Simulation summary

## orthorhombic AlGa5N6 (Pmm2, orthorhombic), Hg_Ga center (site 1 of 3), 1 out of 20
hybrid DFT (HSE06) results
calculated max. energy gap near E_F: 2.221 eV
calculated highest occupied to lowest unoccupied eigenvalue gap: 0.000 eV

## rhombohedral LaO6Sc3 (R3, rhombohedral), V_La× center, 40 atoms/cell
hybrid DFT (HSE06) results
calculated max. energy gap near E_F: 3.950 eV
calculated highest occupied to lowest unoccupied eigenvalue gap: 1.790 eV
total magnetic moment per cell: 3 Bohr magnetons
max. atomic spin moment m_s: 0.761 Bohr magnetons

## monoclinic Li8Na7PbS8 (C2/m, monoclinic), small pair separation
hybrid DFT (HSE06) results
calculated max. energy gap near E_F: 1.921 eV
calculated highest occupied to lowest unoccupied eigenvalue gap: 1.508 eV
pairwise interaction energy ΔE_int (positive = repulsive): -1.091 eV

## spinel nickel germanate, Li_Ni center, 1 out of 8
DFT (r2SCAN) results
calculated max. energy gap near E_F: 1.531 eV
calculated highest occupied to lowest unoccupied eigenvalue gap: 0.000 eV

## CsBiO2 (C2/c), Sb substituting for Bi, 1 in 8
hybrid DFT (HSE06) results
calculated max. energy gap near E_F: 3.275 eV
calculated highest occupied to lowest unoccupied eigenvalue gap: 3.275 eV

## 4H-tin disulfide, Hf_Sn center, 1 out of 8
ωB97X results
calculated max. energy gap near E_F: 6.075 eV
calculated highest occupied to lowest unoccupied eigenvalue gap: 6.075 eV
expt.: undoped SnS2 (4-layer polytype, P63mc): band gap 2.22 eV (optical absorption)

## wurtzite-derived MoN4Zn3, Hg_Zn center (site 2 of 2), 1 out of 12
hybrid DFT (HSE06) results
calculated max. energy gap near E_F: 3.097 eV
calculated highest occupied to lowest unoccupied eigenvalue gap: 3.097 eV

## BeZn4S5 (I-4m2), Cu substituting for Zn (site 2 of 2), 1 in 20
hybrid DFT (HSE06) results
calculated max. energy gap near E_F: 2.648 eV
calculated highest occupied to lowest unoccupied eigenvalue gap: 0.982 eV
total magnetic moment per cell: 1 Bohr magnetons
max. atomic spin moment m_s: 0.526 Bohr magnetons

## orthorhombic Sc2S3 (scandium(III) sulfide) (Fddd, orthorhombic), C_S center (site 1 of 2), 1 out of 24
DFT (LDA) results
calculated max. energy gap near E_F: 0.785 eV
calculated highest occupied to lowest unoccupied eigenvalue gap: 0.785 eV
expt.: undoped Sc2S3 (Fddd): band gap 2.78 eV

## monoclinic H2LiNaS2 (C2, monoclinic), Li_Na× center, 24 atoms/cell
HISS results
calculated max. energy gap near E_F: 5.050 eV
calculated highest occupied to lowest unoccupied eigenvalue gap: 5.050 eV

## BeCu2SiS4 (I-42m)
CAM-B3LYP results
calculated max. energy gap near E_F: 5.747 eV
calculated highest occupied to lowest unoccupied eigenvalue gap: 5.747 eV

## monoclinic CaGa4O7 (C2/c, monoclinic)
RS-DDH results
calculated max. energy gap near E_F: 5.774 eV
calculated highest occupied to lowest unoccupied eigenvalue gap: 5.774 eV